First-principles data

compound, symmetry, theory, remark, result, observed
triclinic ordered NbBr₁.₅Cl₂.₅, "P1, #1", PET-MAD-S 1.6+D3(BJ) (machine-learned potential), -, G_VRH 8.84 GPa; Young's modulus (Voigt–Reuss–Hill average) 22.67 GPa; highest Γ-point phonon frequency of the simulation cell 363.1 cm-1; ΔH_mix relative to NbCl₄ (C2/m) and NbBr₄ (C2/m) 9.215 meV atom⁻¹, -
tetragonal Ti₂ZrCN₂, "I4mm, #107", PET-OMat-S (machine-learned potential), -, G_VRH 158.9 GPa; Young's modulus (Voigt–Reuss–Hill average) 392.1 GPa; elastic stiffness c11 464.9 GPa; elastic stiffness c12 168.1 GPa; elastic stiffness c13 127.4 GPa; elastic stiffness c33 436.4 GPa, -
monoclinic In₄Ga₂P₃As₃, "Cm, #8", PET-OMat-S (machine-learned potential), -, G_VRH 30.43 GPa; Young's modulus (Voigt–Reuss–Hill average) 77.23 GPa; Poisson's ratio (Voigt–Reuss–Hill average) 0.269; Vickers hardness (empirical model) 4.595 GPa; longitudinal wave velocity of the polycrystalline aggregate 4.451 km s⁻¹; polycrystalline transverse sound velocity 2.502 km s⁻¹, -
rhombohedral Cd₅Zn₂S₇, "R3m, #160", MACE-MPA-0 (machine-learned potential), -, G_VRH 17.29 GPa; Young's modulus (Voigt–Reuss–Hill average) 46.83 GPa; elastic stiffness c11 81.48 GPa; elastic stiffness c12 39.35 GPa; elastic stiffness c13 35.84 GPa; elastic stiffness c33 98.53 GPa, -
cubic ordered InAs₀.₇₅P₀.₂₅, "P4̄3m, #215", PBE, doubtful, G_VRH 19.80 GPa; Young's modulus (Voigt–Reuss–Hill average) 52.59 GPa; Poisson's ratio (Voigt–Reuss–Hill average) 0.328; Vickers hardness (empirical model) 2.990 GPa; longitudinal wave velocity of the polycrystalline aggregate 3.876 km s⁻¹; polycrystalline transverse sound velocity 1.960 km s⁻¹, -
trigonal EuGeN₂, "P3m1, #156", PET-OMat-S (machine-learned potential), -, G_VRH 12.89 GPa; Young's modulus (Voigt–Reuss–Hill average) 36.77 GPa; elastic stiffness c11 98.58 GPa; elastic stiffness c12 57.24 GPa; elastic stiffness c13 82.38 GPa; elastic stiffness c33 150.4 GPa, -
rhombohedral YGaAl₂O₆, "R3, #146", MACE-MPA-0+D3(BJ) (machine-learned potential), -, G_VRH 86.27 GPa; Young's modulus (Voigt–Reuss–Hill average) 223.8 GPa; highest Γ-point phonon frequency of the simulation cell 722.7 cm-1; ΔH_mix relative to GaAlO₃ (R32) and YAlO₃ (R32) -7.398 meV atom⁻¹; Poisson's ratio (Voigt–Reuss–Hill average) 0.297; longitudinal wave velocity of the polycrystalline aggregate 7.682 km s⁻¹, -
tetragonal Ca₂VTaO₆, "P4/mmm, #123", PET-OMat-S (machine-learned potential), -, G_VRH 76.91 GPa; Young's modulus (Voigt–Reuss–Hill average) 199.6 GPa; elastic stiffness c11 261.0 GPa; elastic stiffness c12 135.3 GPa; elastic stiffness c13 85.37 GPa; elastic stiffness c33 347.9 GPa, -
cubic ordered Si₀.₆₂₅Ge₀.₃₇₅, "P4̄3m, #215", PET-OMAD-S (machine-learned potential), -, G_VRH 47.22 GPa; Young's modulus (Voigt–Reuss–Hill average) 118.3 GPa; ΔE_mix vs. Fd3̄m Si and Fd3̄m Ge 9.930 meV atom⁻¹; Poisson's ratio (Voigt–Reuss–Hill average) 0.252; Vickers hardness (empirical model) 7.130 GPa; longitudinal wave velocity of the polycrystalline aggregate 6.328 km s⁻¹, -
orthorhombic ordered Zr₀.₅Ti₀.₅Si, "Pmn2₁, #31", PET-OMAD-S (machine-learned potential), -, G_VRH 93.12 GPa; Young's modulus (Voigt–Reuss–Hill average) 229.2 GPa, -
trigonal Hf₂TiC₃, "P3̄m1, #164", PET-MAD-S 1.6 (machine-learned potential), -, G_VRH 177.5 GPa; Young's modulus (Voigt–Reuss–Hill average) 420.3 GPa; elastic stiffness c11 458.6 GPa; elastic stiffness c12 107.5 GPa; elastic stiffness c13 107.5 GPa; elastic stiffness c33 433.5 GPa, -
β-HgS, -, r2SCAN, -, G_VRH 14.28 GPa; Young's modulus (Voigt–Reuss–Hill average) 39.62 GPa; elastic stiffness c11 68.27 GPa; elastic stiffness c12 53.60 GPa; elastic stiffness c44 22.27 GPa; Poisson's ratio (Voigt–Reuss–Hill average) 0.387, "C11 81.3 GPa (β, 300 K), C12 62.2 GPa (cubic), C44 26.4 GPa (β, 300 K)"
monoclinic LaYTaNbO₈, "C2, #5", MACE-MPA-0 (machine-learned potential), -, G_VRH 55.11 GPa; Young's modulus (Voigt–Reuss–Hill average) 144.6 GPa; highest Γ-point phonon frequency of the simulation cell 768.3 cm-1; ΔH_mix relative to LaYTa₂O₈ (C2) and LaYNb₂O₈ (C2) 0.321 meV atom⁻¹; Poisson's ratio (Voigt–Reuss–Hill average) 0.312; longitudinal wave velocity of the polycrystalline aggregate 5.579 km s⁻¹, -
rhombohedral Cd₃ZnTe₃S, "R3m, #160", Stillinger-Weber (force field), -, G_VRH 22.88 GPa; Young's modulus (Voigt–Reuss–Hill average) 59.50 GPa; highest Γ-point phonon frequency of the simulation cell 382.2 cm-1; ΔH_mix relative to Cd₃ZnTe₄ (P4̄3m) and Cd₃ZnS₄ (P4̄3m) 23.70 meV atom⁻¹; Poisson's ratio (Voigt–Reuss–Hill average) 0.300; longitudinal wave velocity of the polycrystalline aggregate 3.767 km s⁻¹, -
monoclinic Al₂InGa₃As₄N₂, "Cm, #8", PET-MAD-S 1.6 (machine-learned potential), -, G_VRH 50.45 GPa; Young's modulus (Voigt–Reuss–Hill average) 127.2 GPa; highest Γ-point phonon frequency of the simulation cell 676.1 cm-1; ΔH_mix relative to Al₂InGa₃As₆ (P31m) and Al₂InGa₃N₆ (P31m) 151.3 meV atom⁻¹; Poisson's ratio (Voigt–Reuss–Hill average) 0.260; longitudinal wave velocity of the polycrystalline aggregate 5.483 km s⁻¹, -
orthorhombic HfTiGe₂Si₂, "F222, #22", PET-OMat-S (machine-learned potential), -, G_VRH 84.34 GPa; Young's modulus (Voigt–Reuss–Hill average) 205.5 GPa; Poisson's ratio (Voigt–Reuss–Hill average) 0.218; longitudinal wave velocity of the polycrystalline aggregate 5.662 km s⁻¹; polycrystalline transverse sound velocity 3.398 km s⁻¹; Debye temperature (elastic) 442.2 K, -
rhombohedral WPBr, "R3m, #160", PET-OMAD-S+D3(BJ) (machine-learned potential), -, G_VRH 41.50 GPa; Young's modulus (Voigt–Reuss–Hill average) 103.7 GPa; elastic stiffness c11 193.5 GPa; elastic stiffness c12 51.24 GPa; elastic stiffness c13 30.43 GPa; elastic stiffness c33 77.83 GPa, -
AlSb, -, PBE+D3(BJ), -, G_VRH 29.26 GPa; Young's modulus (Voigt–Reuss–Hill average) 74.47 GPa; elastic stiffness c11 81.21 GPa; elastic stiffness c12 41.20 GPa; elastic stiffness c44 37.76 GPa; Poisson's ratio (Voigt–Reuss–Hill average) 0.272, "shear modulus 31.9 GPa, Young's modulus 79.4 GPa (zincblende, isotropic polycrystal average), C11 87.69 GPa (single crystal, 298 K), C12 44.25 GPa (zincblende, 300 K), C44 40.8 GPa (cubic), Poisson's ratio 0.268 (isotropic average of measured elastic constants)"
monoclinic SiGeN₂O, "P2₁, #4", r2SCAN, -, G_VRH 81.68 GPa; Young's modulus (Voigt–Reuss–Hill average) 193.9 GPa; ΔH_mix relative to Si₂N₂O (Cmc21) and Ge₂N₂O (Cmc21) 2.646 meV atom⁻¹; Poisson's ratio (Voigt–Reuss–Hill average) 0.187; longitudinal wave velocity of the polycrystalline aggregate 7.515 km s⁻¹; polycrystalline transverse sound velocity 4.664 km s⁻¹, -
monoclinic Hf₃Zr₃N₆S₂O, "Cm, #8", MACE-MPA-0+D3(BJ) (machine-learned potential), -, G_VRH 67.18 GPa; Young's modulus (Voigt–Reuss–Hill average) 177.8 GPa; highest Γ-point phonon frequency of the simulation cell 660.7 cm-1; ΔH_mix relative to HfZrN₂O (Cm) and HfZrN₂S (Cm) 57.37 meV atom⁻¹; Poisson's ratio (Voigt–Reuss–Hill average) 0.324; longitudinal wave velocity of the polycrystalline aggregate 5.636 km s⁻¹, -
monoclinic Ag₃Zn, "C2/m, #12", PET-OMat-S (machine-learned potential), -, G_VRH 23.62 GPa; Young's modulus (Voigt–Reuss–Hill average) 65.06 GPa; Poisson's ratio (Voigt–Reuss–Hill average) 0.377; longitudinal wave velocity of the polycrystalline aggregate 3.561 km s⁻¹; polycrystalline transverse sound velocity 1.581 km s⁻¹; Debye temperature (elastic) 206.2 K, -
monoclinic RuNiSi₂, "P2₁, #4", PET-OMat-S (machine-learned potential), -, G_VRH 92.94 GPa; Young's modulus (Voigt–Reuss–Hill average) 243.2 GPa; Poisson's ratio (Voigt–Reuss–Hill average) 0.308, -
Pt2Cu2Te3S, I4/mmm, SevenNet-l3i5 (machine-learned potential), -, G_VRH 29.53 GPa; Young's modulus (Voigt–Reuss–Hill average) 81.11 GPa; highest Γ-point phonon frequency of the simulation cell 150.5 cm-1; Poisson's ratio (Voigt–Reuss–Hill average) 0.373; longitudinal wave velocity of the polycrystalline aggregate 3.878 km s⁻¹; polycrystalline transverse sound velocity 1.744 km s⁻¹, -
NaLiBa2Pd2H6, P-3m1, MACE-MPA-0 (machine-learned potential), -, G_VRH 10.23 GPa; Young's modulus (Voigt–Reuss–Hill average) 28.32 GPa; highest Γ-point phonon frequency of the simulation cell 1469 cm-1; ΔH_mix relative to NaBaPdH₃ (P63/mmc) and LiBaPdH₃ (P63/mmc) 0.340 meV atom⁻¹; Poisson's ratio (Voigt–Reuss–Hill average) 0.384, -
tetragonal FeCoNi, "I4mm, #107", SevenNet-0 (machine-learned potential), doubtful: it relaxed to a cell whose proportions differ from the given one's by over 8%, G_VRH 43.00 GPa; Young's modulus (Voigt–Reuss–Hill average) 103.2 GPa; elastic stiffness c11 116.9 GPa; elastic stiffness c12 -4.09 GPa; elastic stiffness c13 51.52 GPa; elastic stiffness c33 97.76 GPa, "FeCoNi (alloy, Fm-3m): Young's modulus 174 GPa (isotropic average from single-crystal sound velocities); FeCoNi (fcc, Fm-3m): shear modulus 62.1 GPa"
cubic Ba₂ZrTiO₆, "Fm3̄m, #225", LDA, -, G_VRH 113.3 GPa; Young's modulus (Voigt–Reuss–Hill average) 282.4 GPa; ΔH_mix relative to BaZrO₃ (Pm3̄m) and BaTiO₃ (Pm3̄m) -3.819 meV atom⁻¹; Poisson's ratio (Voigt–Reuss–Hill average) 0.246; longitudinal wave velocity of the polycrystalline aggregate 7.238 km s⁻¹; polycrystalline transverse sound velocity 4.201 km s⁻¹, -
orthorhombic Ti₂Ni₂SiGe, "Pmn2₁, #31", SevenNet-l3i5 (machine-learned potential), -, G_VRH 60.63 GPa; Young's modulus (Voigt–Reuss–Hill average) 161.7 GPa; highest Γ-point phonon frequency of the simulation cell 365.9 cm-1; ΔH_mix relative to TiNiGe (Pnma) and TiNiSi (Pnma) 2.645 meV atom⁻¹; Poisson's ratio (Voigt–Reuss–Hill average) 0.333; longitudinal wave velocity of the polycrystalline aggregate 6.170 km s⁻¹, -
Sb3Se8, R-3, PET-OMAD-S (machine-learned potential), -, G_VRH 14.80 GPa; Young's modulus (Voigt–Reuss–Hill average) 39.65 GPa; elastic stiffness c11 63.48 GPa; elastic stiffness c12 42.49 GPa; elastic stiffness c13 28.37 GPa; elastic stiffness c33 51.99 GPa, -
trigonal Zr₃CN₂, "P3̄m1, #164", PET-OMAD-S (machine-learned potential), -, G_VRH 144.4 GPa; Young's modulus (Voigt–Reuss–Hill average) 357.9 GPa; elastic stiffness c11 413.0 GPa; elastic stiffness c12 127.3 GPa; elastic stiffness c13 150.3 GPa; elastic stiffness c33 380.7 GPa, -
orthorhombic PdPt₃S₄, "Fmmm, #69", PBEsol, -, G_VRH 30.30 GPa; Young's modulus (Voigt–Reuss–Hill average) 84.77 GPa; highest Γ-point phonon frequency of the simulation cell 462.9 cm-1; ΔH_mix relative to PtS (P42/mmc) and PdS (P42/mmc) -0.601 meV atom⁻¹; Poisson's ratio (Voigt–Reuss–Hill average) 0.399; longitudinal wave velocity of the polycrystalline aggregate 4.403 km s⁻¹, -
monoclinic ordered Sn₀.₇₅Si₀.₂₅O₂, "C2, #5", MACE-MPA-0 (machine-learned potential), -, G_VRH 42.90 GPa; Young's modulus (Voigt–Reuss–Hill average) 112.5 GPa; highest Γ-point phonon frequency of the simulation cell 848.2 cm-1; Poisson's ratio (Voigt–Reuss–Hill average) 0.311; longitudinal wave velocity of the polycrystalline aggregate 5.443 km s⁻¹; polycrystalline transverse sound velocity 2.849 km s⁻¹, -
NiTiCl6, R3, MACE-MPA-0+D3(BJ) (machine-learned potential), -, G_VRH 9.07 GPa; Young's modulus (Voigt–Reuss–Hill average) 23.02 GPa; elastic stiffness c11 54.20 GPa; elastic stiffness c12 16.22 GPa; elastic stiffness c13 2.20 GPa; elastic stiffness c33 20.96 GPa, -